According to PET-OMAD-S (machine-learned potential), the (100) surface of KIn2Ga2 (I4/mmm) (6.9 Å film) has a surface energy of 0.51 J m-2. At the PBE level, the (11-20) surface of InGaAlAs3 (P3m1) (6.2 Å film) shows an EA of 4.58 eV. According to MACE-MPA-0 (machine-learned potential), monoclinic ordered Ga2AsBr0.5Cl0.5 (Pm) (remark: doubtful: it relaxed to a cell whose proportions differ from the given one's by over 8%) has a shear sound speed (polycrystalline) of 1.617 km s⁻¹ and a Debye temperature from elastic constants of 172.7 K. At the AM05 level, monoclinic BaLaBiCl8 (C2) shows a calculated E_gap of 2.88 eV. At the PBE level, the (11-20) surface of trigonal ordered Si0.5Ge0.5 (P3m1) (3.9 Å film, hydrogen-capped) shows an ionization energy of 4.75 eV. According to PBE, O substituting for N (next to 3 Ge) in hexagonal ordered Ge1.5Si1.5N4 (P-6) (12.5% O) has a calculated widest gap in the density of states around E_F of 2.286 eV and a calculated HOMO-LUMO gap of 0.000 eV. At the rev-vdW-DF2 level, a neutral missing Te atom (next to 3 Bi and 3 Sn) in rhombohedral SnBiSbTe4 (R3m) (28-atom cell, from the pure elements) shows an E_form of 1.93 eV. At the PBE level, monoclinic ordered PtPdGe0.5Si1.5 (Pm) shows an average DOS within approximately ±0.4 eV of the Fermi level of 0.268 states/eV per atom. At the B3LYP level, a neutral I vacancy in Mg2AsI (P3m1) (36-atom cell) shows a calculated widest gap in the density of states around E_F of 1.127 eV, a calculated HOMO-LUMO gap of 0.851 eV, a total magnetic moment per cell of 1 μB and a largest on-site spin moment of 0.061 μB. According to PBE, O substituting for N in Al6C3N2 (R-3m) (1 in 6) has a unit cell dimension a of 3.281 Å, a cell parameter along the c axis of 40.44 Å, a doped-site bond distance d_avg, averaged over the 4 nearest neighbours of 2.064 Å and a change in average atomic volume of 0.205 %. At the PBEsol level, the (001) surface of orthorhombic plumbous fluoride (PbF2) (P2_12_12_1) (8.0 Å film) shows a surface energy of 0.28 J m-2. At the PBE level, the (11-20) surface of rhombohedral SrLi4CTe (R3m) (8.5 Å film) shows an average nearest-neighbor distance ⟨d_NN⟩ of 2.336 Å, a slab thickness between the outermost nuclei of 7.376 Å and a minimum atomic pair distance r_min of 2.050 Å. According to LDA, Fe substituting for Mo (site 1 of 4) in Mo4SSeTe6 (Pm) (1 in 8) (remark: doubtful: it includes the strain energy of another functional's geometry) has a substitution energy E_sub of 1.55 eV. According to HSE06@PBE, the (010) surface of monoclinic AlB3N3P (Cm) (7.0 Å film) has an EA of 3.70 eV. According to SCAN, monoclinic Tl2ZnI2Cl2 (P2_1) (remark: doubtful: it includes the strain energy of another functional's geometry) has an energy of mixing ΔE_mix (reference states: Tl2ZnI4 and Tl2ZnCl4, both in space group P21) of 4.923 meV/atom. According to PBE0@PBE, the (001) surface of monoclinic yttrium orthoniobate (YNbO4) (P2_1) (15.8 Å film) has an EA of 0.61 eV. According to LDA, monoclinic Cs2SnBrCl2I3 (Cm) (remark: doubtful: it includes the strain energy of another functional's geometry) has an enthalpy of formation of -1.40 eV/atom. According to MACE-MPA-0 (machine-learned potential), neutral antisite Cl on the Br sublattice in tetragonal ordered KBr0.5Cl0.5 (P4/mmm) (32-atom cell, from the pure elements) has an E_form of -0.35 eV. At the PBE+D3(BJ) level, the neutral O interstitial in trigonal ordered HfS1.5Te0.5 (P3m1) (24-atom cell) shows a maximum host-atom displacement of 0.488 Å. According to r2SCAN, the (110) surface of PtAgCu2 (Pmm2) (8.8 Å film) (remark: doubtful) has an average DOS within approximately ±0.2 eV of the Fermi level of 0.384 states/eV per atom. At the PBE level, rhombohedral NiZnSe2 (R-3m) shows an elastic constant C13 of 60.33 GPa, an elastic constant C33 of 119.2 GPa, an elastic constant C44 of 24.42 GPa, a Hill-averaged Poisson ratio of 0.336, a longitudinal acoustic velocity (polycrystalline average) of 4.285 km s⁻¹ and a shear sound speed (polycrystalline) of 2.129 km s⁻¹. At the r2SCAN+D3(BJ) level, orthorhombic ordered Ga0.25Al0.75Sb0.5As0.5 (Amm2) (remark: doubtful) shows an electron band mass of 0.17 mₑ. At the PBE level, t-hafnium(IV) oxide shows a cell volume per atom of 11.2 Å³/atom. Experimentally, HfO2 (P21/c) has a volume of 11.53 Å³/atom (diffraction). According to PBEsol, Bi substituting for Hf in orthorhombic HfPtS2Se2 (Imm2) (1 in 4) has a calculated HOMO-LUMO gap of 0.000 eV.